CoSbS (P213) by HSE06 => computed direct band gap 1.620 eV; vs expt.: CoSbS (Pbca): band gap = 0.69 eV (polycrystal, Arrhenius slope of the intrinsic resistivity above 700 K)
W4Cr(0001) surface (R-3m, rhombohedral), film thickness 4.5 Å by r2SCAN+rVV10 => electron work function 3.96 eV
RuFeNiAl (F-43m, cubic) by PBE => density of states N(E) averaged over approximately E_F ± 0.4 eV 0.709 states/eV per atom, largest on-site spin moment 2.972 Bohr magnetons
YTlBr4(010) surface (Cmmm, orthorhombic), film thickness 10.5 Å by PBEsol => surface energy σ 0.03 J/m²
wurtzite boron nitride(10-10) surface, film thickness 6.6 Å by PBEsol => EA 1.28 eV; vs expt.: BN (cubic, F-43m): electron affinity = -0.3 eV
sylvanite AuAgTe4, Mn incorporated on the Ag sublattice, site fraction 1/4 by r2SCAN+rVV10 (remark: doubtful: the moment doesn't fit the electron count, so bands are partly filled on this k-mesh) => total magnetization of the cell 3.333 Bohr magnetons, largest on-site spin moment 3.936 Bohr magnetons
defect chalcopyrite zinc thiogallate, neutral vacancy on the Zn sublattice, simulation box of 35 atoms by PBEsol (remark: doubtful: the moment doesn't fit the electron count, so bands are partly filled on this k-mesh) => computed width of the largest electronic gap close to E_F 2.157 eV, computed energy gap between occupied and unoccupied states 0.000 eV
Sn3CGe2 (P3m1), neutral Ge vacancy (site 2 of 2), 24-atom cell by SCAN => density of states N(E) averaged over approximately E_F ± 0.4 eV 0.296 states/eV per atom
wurtzite aluminum phosphide(11-20) surface, film thickness 7.8 Å by PBE+rVV10L => computed direct band gap 1.910 eV; vs expt.: bulk AlP (F-43m): smallest direct gap = 3.6 eV (298 K, at zone centre)
NaBi, (110) film, roughly 7 Å in thickness, corresponding to a {100} face of the cubic parent by LDA => electron work function 4.01 eV
tetragonal lanthanum dicarbide(001) surface, film thickness 9.8 Å by PET-OMat-S (machine-learned potential) => surface energy σ 0.87 J/m²
orthorhombic palladium monosilicide by PET-OMAD-S (machine-learned potential) => V/N 14.5 A^3/atom; vs expt.: volume = 14.65 Å³/atom (diffraction)